## tetragonal AgZnSbO₄ (space group I4̄, no. 82)
GGA-PBEsol results
remark: without LO-TO splitting
highest optical phonon frequency at Γ: 706 1/cm

## trigonal ZnS (zinc monosulfide) (space group P3m1, no. 156), (0001) in-plane biaxial strain of +2.4%, no out-of-plane cell relaxation
r²SCAN results
remark: without LO-TO splitting
highest optical phonon frequency at Γ: 328 1/cm
observed: unstrained ZnS (F-43m): highest zone-centre phonon = 277 cm⁻¹ (Raman scattering at room temperature)

## trigonal ZnI₂ (zinc(II) iodide) (space group P3̄m1, no. 164)
HSE06+D3 results
remark: without LO-TO splitting
highest optical phonon frequency at Γ: 160 1/cm

## tetragonal platinous sulfide, (110) in-plane biaxial strain of -2.4%, no out-of-plane cell relaxation
PET-OMat-S (machine-learned potential) results
remark: without LO-TO splitting
highest optical phonon frequency at Γ: 495 1/cm

## Mn3Si (space group Pm-3m), on the lattice of Mn3Ge
GGA-PBEsol results
remark: without LO-TO splitting
highest optical phonon frequency at Γ: 342 1/cm

## monoclinic Ti₂CdCl₄ (space group C2/m, no. 12), external pressure of 2 GPa
r2SCAN+rVV10 results
remark: without LO-TO splitting
highest optical phonon frequency at Γ: 397 1/cm

## trigonal CaClI (space group P3m1, no. 156)
DFT-LDA results
remark: without LO-TO splitting
highest optical phonon frequency at Γ: 224 1/cm

## orthorhombic GeO (germanous oxide) (space group Pmn2₁, no. 31)
rVV10 results
remark: without LO-TO splitting
highest optical phonon frequency at Γ: 564 1/cm

## CsNbO3 (space group R3m), on the lattice of TlNbO3
HSE results
remark: without LO-TO splitting
highest optical phonon frequency at Γ: 648 1/cm

## orthorhombic AgScSnS₄ (space group Imma, no. 74)
GGA-PBEsol results
remark: without LO-TO splitting
highest optical phonon frequency at Γ: 358 1/cm

## Li2CuAs (space group F-43m)
GGA-PBEsol results
remark: without LO-TO splitting
highest optical phonon frequency at Γ: 407 1/cm

## tetragonal In₃AlSb₄ (space group P4̄m2, no. 115)
GGA-PBEsol results
remark: without LO-TO splitting
highest optical phonon frequency at Γ: 301 1/cm